* tetragonal CaAu2ZnAl (I-4m2, tetragonal): r2SCAN main component Vzz of the EFG tensor at Ca 2.18 ×10²¹ V/m², EFG asymmetry (Ca) 0.00, absolute value of eQV_zz/h at the calcium nucleus 2.15 MHz, highest nuclear quadrupole resonance frequency of calcium 0.460 MHz, main component Vzz of the EFG tensor at Zn 0.08 ×10²¹ V/m², EFG asymmetry (Zn) 0.00
* orthorhombic Zr2AlSi2 (Immm, orthorhombic): r2SCAN real permittivity ε′ at 633 nm 4.0, imaginary part of the dielectric function at 633 nm 23
* hexagonal BaAuBi (P63/mmc, hexagonal): r2SCAN+rVV10 number of electrons in occupied 5p states per Ba atom 6.0, band center ε_5p − EF of occupied Ba states -14.12 eV, number of electrons in occupied 5d states per Au atom 9.8, band center ε_5d − EF of occupied Au states -4.70 eV, number of electrons in occupied 6s states per Bi atom 1.8, band center ε_6s − EF of occupied Bi states -11.18 eV
* triclinic C12H14I2N2O8 (P-1, triclinic): r2SCAN+rVV10 shifted to the HSE06 gap refractive index at 589 nm in a direction 25° from the b axis 1.65, index of refraction at 589 nm along a principal axis tilted 24° from a 1.85, n at 589 nm along the indicatrix axis 18° from the crystallographic c axis 1.87
* NiAs-type PdTe: r2SCAN (remark: metallic, and in good metals electrons carry most of the heat) κel at room temperature from the Wiedemann–Franz relation 26 W/m-K, B/G 5.49, longitudinal wave velocity 3.82 km/s, sound velocity vT (shear mode) 1.46 km/s, Debye sound velocity vD 1.66 km/s, Debye temp. 177 K, minimal lattice thermal conductivity (k_min) 0.48 W/m-K [lab value: Debye temperature 213 K (NiAs-type hexagonal, single crystal, calorimetric, low-temperature specific heat)]
* Ni2Pd8Cu (C2/m): r2SCAN Bader partial charge averaged over Ni sites 0.39 e, Bader partial charge averaged over Pd sites -0.13 e, Bader partial charge averaged over Cu sites 0.28 e
* monoclinic Sc8Ga2Sn (C2/m, monoclinic): r2SCAN mean-field estimate of the ordering temperature 314 K, Weiss temperature 313 K
* WCr3B4 (Imm2): r2SCAN main component Vzz of the EFG tensor at W -2.79 ×10²¹ V/m², EFG asymmetry (W) 0.88
* tetragonal Sr2Cu3O4Cl2 (I4/mmm, tetragonal): r2SCAN ∂Eg/∂p 32.5 meV/GPa, calculated band-gap deformation potential dE_g/d ln V -1.41 eV, calculated derivative of the smallest direct gap with respect to ln V -0.75 eV, d ln μ/d ln V of the magnetic moment μ 0.01, incompressibility K 43.4 GPa
* monoclinic Na3AcBi2Se6 (C2/m, monoclinic): r2SCAN+rVV10 conduction-band effective mass along b 0.43 m_e, me* at 6° from a 0.53 m_e, electron m* at 6° relative to the a–b plane normal 4.0 m_e
* trigonal CaPtGeO6 (P-31c, trigonal): r2SCAN average Bader volume of Ca 12.2 Å^3, average Bader volume of Pt 11.6 Å^3, average Bader volume of Ge 6.1 Å^3, average Bader volume of O 13.7 Å^3
* tetragonal Y2PdPt3Si4 (P-4m2, tetragonal): r2SCAN Im ε_inter at ħω = 0.5 eV 53, Im ε_inter at ħω = 0.75 eV 28, Im ε_inter at ħω = 1 eV 23, Im ε_inter at ħω = 1.25 eV 24, Im ε_inter at ħω = 1.5 eV 17, Im ε_inter at ħω = 2 eV 9.6